{"formula": "WOs3P6Sb2", "sg": "#8", "case": "at the lattice parameters of WMo3P6Sb2", "xc": "PBEsol", "calculated electronic band gap [eV]": 0.00}
{"formula": "Mg2SiS4", "sg": "#164", "xc": "r²SCAN", "effective mass of electrons [m_0]": 0.34}
{"formula": "V4MoSi3C8", "sg": "P3m1", "xc": "PET-OMat-S (machine-learned potential)", "B0 [GPa]": 195}
{"formula": "In4GeTe3", "sg": "I4/mmm", "xc": "HSE06", "calculated electronic band gap [eV]": 0.00}
{"formula": "VFe4AlSi2", "sg": "R3m", "xc": "CHGNet 0.3.0 (machine-learned potential)", "volume per atom [Å³/atom]": 11.1}
{"formula": "Au3Cd", "sg": "I4/mmm", "case": "-1% uniaxial strain along [110]", "xc": "PET-OMat-S (machine-learned potential)", "volume per atom [Å³/atom]": 18.5, "measured": "unstrained Au3Cd (P4/mmm): volume 17.46 Å³/atom (diffraction)"}
{"formula": "Hf2TiGe2", "sg": "#127", "xc": "PET-OMat-S (machine-learned potential)", "remark": "without LO-TO splitting", "ω_max(Γ) [1/cm]": 271}
{"formula": "NbMoNi3Al3", "sg": "Pmm2", "xc": "mBEEF", "DOS near EF (about ±0.2 eV) [states/eV per atom]": 0.756}